- trigonal Cu3PO4 in P-3m1: r2SCAN volume per atom 11 A^3/atom
- monoclinic Al3Se2S in C2/m: HSE06 volume per atom 27 A^3/atom
- h-BN-type ZnO in P63/mmc: HSE06 volume per atom 11 A^3/atom; vs experiment: ZnO (P63mc): volume 11.90 Å³/atom (293 K, diffraction)
- monoclinic Ir13O26(O2) in P2/m: r2SCAN volume per atom 11 A^3/atom